{"formula": "InAlPAs", "sg": "P3m1, No. 156", "case": "uniaxial strain ∥ [11-20]: +1.5%", "xc": "HSE06@PBE", "calculated smallest direct gap [eV]": 1.230}
{"formula": "Ge3C", "sg": "P2/m, No. 10", "case": "under biaxial strain of +2.4% in the (001) plane", "xc": "PBE+rVV10L", "electronic density of states near the Fermi level (within about 0.2 eV) [states/eV per atom]": 0.169}
{"formula": "ordered Nb0.4Ta0.6C", "sg": "R3m, No. 160", "xc": "AM05", "remark": "doubtful: it includes the strain energy of another functional's geometry", "formation energy per atom [eV atom⁻¹]": -0.03}
{"formula": "HfNbC2", "sg": "C2/c", "xc": "PET-OMat-S (machine-learned potential)", "formation energy per atom [eV atom⁻¹]": -0.79}
{"formula": "Mg4SnN4", "sg": "P-43m, No. 215", "xc": "PET-MAD-S 1.6 (machine-learned potential)", "aggregate compressional wave velocity VP [km s⁻¹]": 7.817, "aggregate shear-wave velocity VS [km s⁻¹]": 4.821, "Debye temperature from elastic constants [K]": 673.5}
{"formula": "ordered Cd0.75Zn0.25Se", "sg": "Pc, No. 7", "xc": "DFT (PBEsol)", "direction-averaged hole mass mh (harmonic mean) [m₀]": 0.177, "relative energy E_rel (reference: P21 ordering) [meV per atom]": 2.733}
{"formula": "Li4Ti2SiGeO10", "sg": "P-4m2, No. 115", "case": "under biaxial strain of +1.2% in the (001) plane", "xc": "PET-MAD-S 1.6 (machine-learned potential)", "strain energy Es [meV per atom]": 1.781, "mean in-plane stress σ∥ (positive = tensile) [GPa]": 2.268}
{"formula": "CSi7", "sg": "R3, No. 146", "case": "under biaxial strain of +1.6% in the (0001) plane", "xc": "PET-MAD-S 1.6 (machine-learned potential)", "strain energy Es [meV per atom]": 5.162, "mean in-plane stress σ∥ (positive = tensile) [GPa]": 3.192}
{"formula": "monoclinic BaBiO3", "sg": "C2/m, No. 12", "case": "strained +4.5% in shear between [010] and [001]", "xc": "RPBE", "calculated band gap [eV]": 0.00}
{"formula": "RbRu4O8", "sg": "I4/m", "case": "+1.2% biaxial strain in the (001) plane", "xc": "PET-OMAD-S (machine-learned potential)", "volume per atom [Å³ per atom]": 12.2}
{"formula": "beta-PtI2", "sg": "P21/c", "case": "+1.5% shear strain between [100] and [010]", "xc": "PBE0@PBE", "calculated band gap [eV]": 2.40}
{"formula": "SrBiO2Cl", "sg": "Cmcm, No. 63", "case": "cell parameters taken from SrBiO2Br", "experiment": "unstrained SrBiO2Cl (Cmcm): band gap = 3.5 eV (powder)", "xc": "HSE06 hybrid DFT", "calculated band gap [eV]": 4.50}
{"formula": "WC-type NbN", "sg": "P-6m2, No. 187", "case": "biaxially strained by +2% in the (0001) plane, cell otherwise fixed", "experiment": "unstrained NbN (phase not stated): band gap = 0 eV (a metal, no gap)", "xc": "rSCAN", "calculated band gap [eV]": 0.00}
{"formula": "Au2PbPSb", "sg": "Amm2, No. 38", "case": "under biaxial strain of +1.5% in the (001) plane", "xc": "DFT (PBE)", "longest Sb bond length in the first coordination shell [angstrom]": 2.623, "strain perpendicular to the (001) plane [%]": -1.012}
{"formula": "ordered W0.6Mo0.4", "sg": "C2/m, No. 12", "case": "under biaxial strain of +1.6% in the (001) plane", "xc": "r2SCAN meta-GGA", "volume per atom [Å³ per atom]": 16.2}
{"formula": "GaB4N4P", "sg": "R3m, No. 160", "xc": "PET-OMat-S (machine-learned potential)", "B0 [GPa]": 237}